With MGGAC, we obtain for NiCuRb$_{2}$Cl$_{6}$ (P-3m1) (+2% biaxial strain in the (0001) plane) (remark: doubtful: the average over energy may be far from the value at the Fermi level itself, and can even change the other way) a density of states within about 0.2 eV of the Fermi energy of 0.508 states/eV per atom.

With r2SCAN+D3(BJ), we obtain for C$_{20}$H$_{8}$Cl$_{4}$N$_{2}$ (P2$_{1}$/c) (at 1 GPa) (remark: without LO-TO splitting) a highest-frequency Γ mode without LO–TO splitting of 3235 cm^-1.

With MACE-MPA-0 (machine-learned potential), we obtain for Be$_{4}$CsAs$_{3}$ (P4/mmm) a compression modulus of 41 GPa.

With r2SCAN+D3(BJ), we obtain for 1T-TiS$_{2}$ (P-3m1) (-2% uniaxial strain along [0001]) (remark: doubtful: the gap is so narrow that the bands may be crossed or inverted) a calculated direct band gap of 0.570 eV.

With GGA-PBEsol, we obtain for In$_{7}$As$_{3}$Sb$_{4}$ (R3) an atomic volume of 31.8 Å³/atom.

Calculations on AlNa$_{3}$F$_{6}$ (I4/mmm) with HSE06 hybrid DFT yield a theoretical density of 2.400 g cm⁻³, a mean nearest-neighbor separation of 1.930 Å, an a of 6.132 Å, a lattice parameter c of 7.727 Å and a d$_{avg}$ (Na site to first-shell neighbours) of 2.257 Å. In the lab, AlNa3F6 (α, cryolite, P21/c) shows a density of 2.97 g/cm³.

Calculations on SnCo$_{4}$Fe (C2/m) with MACE-MPA-0 (machine-learned potential) yield an atomic volume of 12.6 Å³/atom.

With AM05, we obtain for CrC (Fm-3m) (-3% biaxial strain in the (001) plane) a magnetization M of 0.00 μ_B/atom.

Calculations on Mn$_{2}$CaCs$_{2}$Te$_{4}$ (C2/m) (+2.4% biaxial strain in the (010) plane, other dimensions held) with r2SCAN meta-GGA yield a largest on-site spin moment of 4.329 Bohr magnetons, an energy relative to the unstrained structure of 5.729 meV per atom and an avg. in-plane stress (+ = tension) of 0.997 GPa.

With MACE-MPA-0 (machine-learned potential), we obtain for MoWC2 (P-6m2) a formation energy per atom of -0.11 eV/atom.

With SevenNet-l3i5 (machine-learned potential), we obtain for PtPdV$_{6}$ (Pm-3) (remark: without LO-TO splitting) a highest-frequency Γ mode without LO–TO splitting of 216 cm^-1.

With rev-vdW-DF2, we obtain for Au$_{3}$Ta$_{5}$ (P4/mmm) an atomic volume of 17.5 Å³/atom.

Calculations on BiInS (C2/m) with r2SCAN+D3(BJ) yield an a of 12.47 Å, a lattice constant b of 4.082 Å, a lattice parameter c of 7.848 Å, a theoretical density of 6.543 g cm⁻³, a mean nearest-neighbor separation of 2.663 Å and an interaxial angle β in the conventional cell of 115.2 °.

With GGA-PBEsol, we obtain for Hg$_{2}$Ba (Imma) an atomic volume of 29.7 Å³/atom.

Calculations on AlAsS2 (P2/c) with DFT-LDA yield a density of states within about 0.2 eV of the Fermi energy of 0.166 states/eV per atom.

Calculations on Ca$_{2}$BaNP (P4/mmm) with TPSS yield an atomic volume of 24.8 Å³/atom.

With DFT-LDA, we obtain for antifluorite IrK$_{2}$Br$_{6}$ a density of states within about 0.2 eV of the Fermi energy of 0.858 states/eV per atom.

With SevenNet-l3i5 (machine-learned potential), we obtain for BeNa$_{2}$GeP$_{2}$ (P3m1) an atomic volume of 19.6 Å³/atom.

With GGA-PBEsol, we obtain for ordered Sn$_{0.5}$Ge$_{0.5}$TlP$_{2}$ (Fmm2) an atomic volume of 24.5 Å³/atom.

With GGA-PBEsol, we obtain for NiV (P4/mmm) an elastic modulus C$_{33}$ of 373.1 GPa, an elastic modulus C$_{44}$ of 144.4 GPa, a highest zone-center phonon frequency of the computed cell of 331.6 cm^-1, a Poisson's ratio (Voigt–Reuss–Hill average) of 0.322, a longitudinal sound speed in the polycrystalline material of 6.616 km/s and a v$_{t}$ (polycrystal) of 3.390 km/s.

With GGA-PBEsol, we obtain for Cd$_{2}$MgTe$_{3}$ (P3m1) an atomic volume of 33.9 Å³/atom.

With EAM (force field), we obtain for Cu$_{3}$W (Fm-3m) (-2.4% biaxial strain in the (001) plane) an atomic volume of 13.2 Å³/atom.

With r2SCAN meta-GGA, we obtain for Mg$_{2}$NbZr$_{3}$C$_{2}$ (P3m1) a density of states within about 0.2 eV of the Fermi energy of 0.780 states/eV per atom.

Calculations on 3C-SiC (F-43m) with GGA-PBEsol yield an atomic volume of 10.3 Å³/atom. As measured, SiC (F-43m) has a volume of 10.35 Å³/atom (diffraction).

With r2SCAN+D3(BJ), we obtain for C$_{18}$H$_{8}$N$_{4}$O$_{2}$ (C2/m) (+2% uniaxial strain along [100]) (remark: doubtful) a hole conductivity effective mass (directional harmonic mean) of 1.920 mₑ.

With WC, we obtain for Bi$_{6}$Sn$_{3}$SbAs$_{2}$ (C2/m) a calculated VBM–CBM gap of 0.00 eV.

Calculations on Ga$_{2}$K$_{2}$As$_{3}$ (P2$_{1}$/c) with HSE06 hybrid DFT yield an a of 13.85 Å, a lattice constant b of 6.784 Å, a lattice parameter c of 15.78 Å, a theoretical density of 3.964 g cm⁻³, a mean nearest-neighbor separation of 2.699 Å and an interaxial angle β in the conventional cell of 90.31 °. When it is measured, a = 13.782, b = 6.739, c = 15.644 Å (diffraction structure determination, on the paper's own axes).

Calculations on Mo$_{2}$TiWTe$_{8}$ (Imm2) (-1.2% uniaxial strain along [010]) with r2SCAN+rVV10 yield an a of 3.585 Å, a lattice constant b of 27.73 Å, a lattice parameter c of 6.251 Å, a theoretical density of 7.722 g cm⁻³, a mean nearest-neighbor separation of 2.731 Å and a smallest first-neighbour distance of molybdenum of 2.729 Å.

With PET-OMAD-S (machine-learned potential), we obtain for Al$_{4}$Ni$_{2}$PtW (R3m) (+2.25% uniaxial strain along [11-20], other dimensions held) an energy relative to the unstrained structure of 5.498 meV per atom and a uniaxial normal stress (compression negative) of 5.692 GPa.

Calculations on rock-salt SnSe (+1.5% biaxial strain in the (111) plane) with AM05 yield an atomic volume of 27.3 Å³/atom. Experimentally, unstrained SnSe (Fm-3m) has a volume of 27.27 Å³/atom (diffraction).

With MS-PBEl, we obtain for SmKSe$_{2}$ (R-3m) a density of states within about 0.2 eV of the Fermi energy of 1.094 states/eV per atom, a Fermi-surface average of v$_{F}$ of 0.695 10⁵ m/s, a near-E$_{F}$ spin polarization of 100 % and a largest on-site spin moment of 5.142 Bohr magnetons.

Calculations on In$_{2}$CoSc$_{3}$ (P4/mmm) with PBEsol+DMFT yield a maximum PM-phase persistent d-shell moment of 0.429 Bohr magnetons, a max. instantaneous d moment of 1.484 Bohr magnetons and a m*/m$_{band}$ of 1.272.